crystal & symmetry & case & method & remark & ω$_{max}$(Γ) [cm-1] & lab value \\
\hline
MoSSe & - & free-standing 2D crystal, under an in-plane biaxial strain of +2% & SevenNet-0 (machine-learned potential) & without LO-TO splitting & 412 & - \\
ZnSnSeTe & R3m & - & LDA & without LO-TO splitting & 188 & - \\
wurtzite indium antimonide & P6$_{3}$mc & shear strain of +2.25% between the [0001] and [11$\bar{2}$0] directions & PET-OMat-S (machine-learned potential) & without LO-TO splitting & 163 & unstrained InSb (F-43m): highest zone-centre phonon 179.5 cm⁻¹ (300 K, THz-TDS and far-FTIR reflectivity) \\
CdZnS2 & P3m1 & +4.5% biaxial strain in the (0001) plane & PBE & without LO-TO splitting & 309 & - \\
Nb2CTi & R-3m & - & SevenNet-0 (machine-learned potential) & without LO-TO splitting & 599 & - \\
ordered Ge$_{0.2}$Si$_{0.8}$C & I$\bar{4}$ & - & MACE-MPA-0 (machine-learned potential) & without LO-TO splitting & 814 & - \\
CuAl$_{2}$ & P$\bar{3}$m1 & - & r2SCAN & without LO-TO splitting & 356 & - \\
ordered Si$_{0.5}$Ge$_{0.5}$ & P$\bar{3}$m1 & (11$\bar{2}$0) in-plane biaxial strain of +2.4% & PET-OMat-S (machine-learned potential) & without LO-TO splitting & 457 & Si0.5Ge0.5 (diamond-type random alloy, Fd-3m): highest zone-centre phonon 490 cm⁻¹ (film, 300 K, Raman scattering) \\
AuInSe & Cmme & - & SevenNet-0 (machine-learned potential) & without LO-TO splitting & 245 & - \\
4H-silicon carbide & - & pressure: 3 GPa & PBEsol & without LO-TO splitting & 923 & SiC (3-layer polytype, F-43m) at ambient pressure: highest zone-centre phonon 795 cm⁻¹ (Raman) \\
zinc oxide (ZnO) & F$\bar{4}$3m & - & optB88-vdW+U & without LO-TO splitting & 397 & ZnO (P63mc): highest zone-centre phonon 552 cm⁻¹ (the silent B1 mode, at 10 K, by inelastic neutron scattering, on a single crystal) \\
ordered YSc$_{0.5}$Al$_{0.5}$N$_{2}$ & Cm & - & PET-OMAD-S+D3(BJ) (machine-learned potential) & without LO-TO splitting & 647 & - \\